PBEsol gives TaMoN2 (P-6m2) a density of states within about 0.4 eV of the Fermi level of 0.417 states/eV per atom. PBE gives Ta2NbCrP4 (Pmm2, orthorhombic) (1/1 superlattice) a density of states within about 0.4 eV of the Fermi level of 0.408 states/eV per atom. PBE predicts that CsNaAu2 (P4/mmm, tetragonal) has a density of states within about 0.4 eV of the Fermi level of 0.103 states/eV per atom. PBE gives FeCo3 (Pmm2, orthorhombic) a density of states within about 0.4 eV of the Fermi level of 1.212 states/eV per atom, a spin polarisation near the Fermi level of -51.33 % and a largest spin moment on one atom of 2.488 μB. PBE+D4 predicts that B2 MgAu (Pm-3m) has a density of states within about 0.4 eV of the Fermi level of 0.275 states/eV per atom. PBE gives ZrTiCl2F2 (P-3m1, trigonal) (2/2 superlattice) a density of states within about 0.4 eV of the Fermi level of 0.753 states/eV per atom, a spin polarisation near the Fermi level of 33.76 % and a largest spin moment on one atom of 0.894 μB. rSCAN gives Ga2AlInN2As2 (P3m1, trigonal) (2/2 superlattice) (remark: doubtful: differences from other cells or methods may come from unequal k-meshes, smearings or other settings) a density of states within about 0.4 eV of the Fermi level of 0.201 states/eV per atom. PBEsol gives HfTiSi2 (P21/c) (2 + 2 superlattice) a density of states within about 0.4 eV of the Fermi level of 0.352 states/eV per atom. r²SCAN predicts that Ga3AsSb2 (P3m1, trigonal) (remark: doubtful) has a density of states within about 0.4 eV of the Fermi level of 0.029 states/eV per atom. r²SCAN predicts that NiAgCu2 (I4/mmm, tetragonal) has a density of states within about 0.4 eV of the Fermi level of 0.496 states/eV per atom. PBE gives BaSrPt2As2 (P-6m2, hexagonal) (2/2 superlattice) (remark: doubtful: differences from other cells or methods may come from unequal k-meshes, smearings or other settings) a density of states within about 0.4 eV of the Fermi level of 0.559 states/eV per atom. rSCAN gives Pt2GeSi (Pmc2_1, orthorhombic) a density of states within about 0.4 eV of the Fermi level of 0.238 states/eV per atom. r2SCAN+SOC predicts that TaNbCN (Pmm2, orthorhombic) (4/4 superlattice) has a density of states within about 0.4 eV of the Fermi level of 0.509 states/eV per atom. WC predicts that ZrWSn2S8 (C2/m) has a density of states within about 0.4 eV of the Fermi level of 0.377 states/eV per atom. LDA predicts that Pb2GeSn (P-4m2) has a density of states within about 0.4 eV of the Fermi level of 0.151 states/eV per atom. r²SCAN predicts that Zr2MoWGe4Si4 (Pmc21) (2 + 2 superlattice) has a density of states within about 0.4 eV of the Fermi level of 0.336 states/eV per atom. LDA (VWN) predicts that YFeNi3Pt (P-6m2) has a density of states within about 0.4 eV of the Fermi level of 1.150 states/eV per atom, a spin polarisation near the Fermi level of -39.10 % and a largest spin moment on one atom of 2.490 μB. LDA predicts that HfMoN2 (P-6m2, hexagonal) has a density of states within about 0.4 eV of the Fermi level of 0.569 states/eV per atom. r²SCAN gives Ru2IrNi (I4/mmm, tetragonal) a density of states within about 0.4 eV of the Fermi level of 1.293 states/eV per atom. LDA gives HfTiN2 (P-3m1, trigonal) a density of states within about 0.4 eV of the Fermi level of 0.444 states/eV per atom. PBE predicts that C15 HfNi2 (Fd-3m) has a density of states within about 0.4 eV of the Fermi level of 0.765 states/eV per atom. TPSS gives Cd2ZnN2 (I4/mmm, tetragonal) a density of states within about 0.4 eV of the Fermi level of 0.094 states/eV per atom. r²SCAN predicts that ZrTaMo (Cmme, orthorhombic) (2/2 superlattice) has a density of states within about 0.4 eV of the Fermi level of 1.062 states/eV per atom. PBE predicts that CrMoN2 (P-3m1, trigonal) (remark: doubtful) has a density of states within about 0.4 eV of the Fermi level of 0.686 states/eV per atom. TPSS predicts that NaTi2O3 (P-3m1, trigonal) (remark: doubtful: the average over energy may be far from the value at the Fermi level itself, and can even change the other way) has a density of states within about 0.4 eV of the Fermi level of 0.338 states/eV per atom. PBEsol gives In2GaSb3 (P3m1, trigonal) a density of states within about 0.4 eV of the Fermi level of 0.065 states/eV per atom. PBE predicts that Pb4C2SnGe (P3m1, trigonal) (1/1 superlattice) has a density of states within about 0.4 eV of the Fermi level of 0.370 states/eV per atom. LDA gives Zr2N (P4_2/mnm, tetragonal) a density of states within about 0.4 eV of the Fermi level of 0.519 states/eV per atom. LDA predicts that Ni3Sn2BiSb (Cm, monoclinic) (1/1 superlattice) has a density of states within about 0.4 eV of the Fermi level of 0.468 states/eV per atom. PBEsol gives CoNiCu2 (P2/m, monoclinic) (1/1 superlattice) a density of states within about 0.4 eV of the Fermi level of 0.839 states/eV per atom, a spin polarisation near the Fermi level of -57.23 % and a largest spin moment on one atom of 1.787 μB. RPBE gives Cu2MnSnSe2S2 (P-42_1m, tetragonal) (2/2 superlattice) a density of states within about 0.4 eV of the Fermi level of 0.193 states/eV per atom, a spin polarisation near the Fermi level of 11.18 % and a largest spin moment on one atom of 4.052 μB. r²SCAN predicts that iron monoboride (FeB) (Pnma, orthorhombic) has a density of states within about 0.4 eV of the Fermi level of 0.479 states/eV per atom, a spin polarisation near the Fermi level of -42.23 % and a largest spin moment on one atom of 2.185 μB. When it is measured, the ordered moment is 1.1 μB (for Fe, 4 K, magnetisation).